First-principles data

| compound | symmetry | case | theory | remark | computed smallest direct gap [eV] | measured |
|---|---|---|---|---|---|---|
| Sn3GeO8 | I-42m | on the lattice of Zr3GeO8 | HSE06@PBE | - | 2.320 | - |
| GaAlTeO6 | P-421m | - | HSE06@PBE | - | 3.002 | - |
| HgB2TiO6 | R-3 | +1.5% biaxial strain in the (0001) plane | PBEsol | - | 2.514 | - |
| KLaHf2O6 | Amm2 | - | PBE | - | 3.908 | - |
| Sn2Se3S | R-3m | - | LDA | doubtful: the gap is so narrow that the bands may be crossed or inverted | 0.080 | - |
| Cd2Zn2S3Se | P3m1 | - | HSEsol | - | 1.532 | - |
| InGa2AlO6 | R3 | - | r2SCAN | - | 3.825 | - |
| h-BN | P63/mmc | - | MS2 | - | 3.991 | BN (hexagonal (layered), P63/mmc): smallest direct gap 6.42 eV (film, 300 K, photocurrent excitation spectroscopy) |